First-principles data

At the r2SCAN level, magnesium aluminum oxide (MgAl10O16) [R3m] shows an a of 5.657 Å and a unit-cell parameter c of 27.09 Å.
According to PBEsol, the (101) surface of CaNi4Sn2 [I4/mcm] (5.4 Å film) has an E_vac − EF of 3.85 eV.
At the HISS level, Sr substituting for Bi in rhombohedral Bi [R-3m] (1 in 32) shows a mean density of states in a window of roughly ±0.4 eV centred on EF of 0.194 states/eV per atom.
At the r2SCAN level, a (110) film of intermetallic Fe4Ir (~9 Å thick ({310} of the parent cubic lattice), outermost Fe replaced by Ru) shows a total magnetic moment per atom of 2.23 Bohr magnetons per atom.
According to r2SCAN, a (110) film of ordered AlP0.5As0.5 (approximately 8 Å thick) has an electron affinity of 4.20 eV.
According to HSE06, ScGe2 [Cmcm] has a calculated electronic band gap of 0.00 eV. In experiments on ScGe2 (Cmcm), the band gap is 0 eV (a metal, no gap).
At the r2SCAN+SOC level, a Sn-on-In substitution in In2La6NO [Fm-3m] (sublattice concentration 1/8) (remark: doubtful) shows a mean density of states in a window of roughly ±0.4 eV centred on EF of 0.528 states/eV per atom.
According to HSE06, the (010) surface of AgHg2InS4 [Cm] (6.2 Å film) has an electron affinity of 3.83 eV.